Au2 P1 Sr1 (I4̄m2, tetragonal) by PBEsol (remark: without LO-TO splitting) => highest zone-center phonon frequency 327 cm⁻¹
Co3 Te4 V1 (P4̄3m, cubic) by PBEsol => shear modulus (Hill average) 19.53 GPa, Young's modulus (Hill average) 52.52 GPa, elastic constant C11 79.24 GPa, elastic constant C12 44.91 GPa, elastic constant C44 21.28 GPa, Poisson's ratio (Hill average) 0.345
K1 La1 O2 (R3m, rhombohedral) by r2SCAN (remark: doubtful) => hole mass (harmonic mean over directions) 2.815 m_e
Cu1 I2 Rb3 (Immm, orthorhombic), (001) plane strained biaxially by +0.5% by HSE06 => lowest optical phonon at the zone centre (negative if imaginary) 36.85 cm⁻¹
As1 Ca1 Cd1 Sb1 Sr1 (Cmc2₁, orthorhombic) by MS1 => volume 29.9 Å³ per atom
In2 N7 Sc2 Y3 (R3̄m, rhombohedral) by r2SCAN+D3(BJ)-ATM => hole mass (harmonic mean over directions) 0.436 m_e
B1 Co1 (Pnma, orthorhombic) by r2SCAN (remark: without LO-TO splitting) => highest zone-center phonon frequency 735 cm⁻¹
Si1 Ta1 Ti1 (P4/nmm, tetragonal) by optB88-vdW => formation energy -0.47 eV per atom
In3 Pd3 Pt3 Sc2 Zr1 (Imm2, orthorhombic), (100) biaxial strain, ε_∥ = +2%, ε_⊥ = 0 by PBEsol => lowest optical phonon at the zone centre (negative if imaginary) 23.27 cm⁻¹
In2Al4P3As3 (P3m1) by HSE06 => calculated smallest direct gap 1.700 eV, hole mass (harmonic mean over directions) 0.269 m_e
Hg1 S1 Te1 Zn1 (I2₁2₁2₁, orthorhombic) by HSE06 => calculated band gap 1.19 eV
Co3 Ni2 Pd1 (P6̄m2, hexagonal), (112̄0) plane strained biaxially by -1.5% by PBEsol => lowest optical phonon at the zone centre (negative if imaginary) 75.43 cm⁻¹
ScNaTe2 (P-3m1) by mBJ => hole mass (harmonic mean over directions) 0.347 m_e
Ba2As (I4/mmm) by r2SCAN => volume 38.1 Å³ per atom [experimental value: volume 38.07 Å³/atom (diffraction)]
LaTi2Ni (P4/mmm), on the lattice of LaSc2Ni by BEEF-vdW => density of states within about 0.2 eV of the Fermi level 2.183 states/eV per atom, mean Fermi velocity 1.626 10⁵ m/s
DyNi4Sn (Cmmm) by PET-OMat-S (machine-learned potential) (remark: without LO-TO splitting) => highest zone-center phonon frequency 309 cm⁻¹
Mo1 N1 (P6₃/mmc, hexagonal), +0.5% uniaxial strain parallel to [0001] by r2SCAN+D3(BJ) => volume 9.9 Å³ per atom [experimental value: unstrained Mo1 N1 (P63mc): volume 10.01 Å³/atom (diffraction)]
Cs1 Cu1 Po1 (P4/nmm, tetragonal) by PBEsol => volume 33.0 Å³ per atom
Li1 Mg1 P1 (P6₃mc, hexagonal) by r2SCAN (remark: doubtful) => mean electron effective mass 0.52 electron masses
SrAg2GaIn (Imm2) by PBEsol => formation energy -0.31 eV per atom
Bi2 Mg4 Rb1 Sb1 (P4/mmm, tetragonal) by LDA (remark: doubtful) => mean electronic relative permittivity 12.04, long-wavelength refractive index (mean over directions) 3.469
Pd1 Rh2 Ti1 (P4/mmm, tetragonal) by RPA@r2SCAN => formation energy -0.61 eV per atom
ZrGeO4 (I-4m2) by r2SCAN => formation energy -2.69 eV per atom
Ba1 Li1 Sn1 (P6₃/mmc, hexagonal) by MS-PBEl => calculated band gap 0.00 eV
Hg3 S1 Se2 (Cm, monoclinic) by PBEsol => lattice constant a 7.395 Å, lattice constant b 4.278 Å, lattice constant c 10.49 Å, density 7.926 g/cm³, mean distance to the nearest neighbour 2.597 Å, mean distance from S to its 4 nearest neighbours 2.571 Å
Mo1 Ru1 W1 (P4/nmm, tetragonal) by SevenNet-l3i5 (machine-learned potential) (remark: without LO-TO splitting) => highest zone-center phonon frequency 199 cm⁻¹
Co4 Fe3 Ge1 (P4/mmm, tetragonal), 8 GPa by PET-OMat-S (machine-learned potential) (remark: without LO-TO splitting) => highest zone-center phonon frequency 314 cm⁻¹
Au2 Ca1 Ga1 Mg1 (I4̄m2, tetragonal) by PBEsol => bulk modulus 72 GPa
Ag1 Rh2 Ru1 (P3m1, trigonal), in the RuCo₂Ag lattice by r2SCAN => density of states within about 0.2 eV of the Fermi level 1.164 states/eV per atom, mean Fermi velocity 3.474 10⁵ m/s
TiCoAl5 (P4/mmm) by PBEsol+DMFT => largest lasting moment of a d shell in the paramagnet 0.150 μB, largest instantaneous moment of a d shell 1.657 μB, mass enhancement of the quasiparticles 1.150
Hf1 V3 (Fm3̄m, cubic) by PET-MAD-S 1.6 (machine-learned potential) (remark: without LO-TO splitting) => highest zone-center phonon frequency 230 cm⁻¹
Cs1 Sn1 Te3 (P1̄, triclinic) by PET-OMat-S (machine-learned potential) => elastic Debye temperature 80.63 K